We ran DFT (r2SCAN) on PtBaGe (P213, No. 198) (-2% biaxial strain in the (001) plane) and found that its volume is 26 Å³ per atom. When unstrained PtBaGe (P213) is measured, the volume is 25.59 Å³/atom (diffraction). When AlGaCuPt (F-43m, No. 216) is calculated with DFT-PBEsol, the volume is 14 Å³ per atom.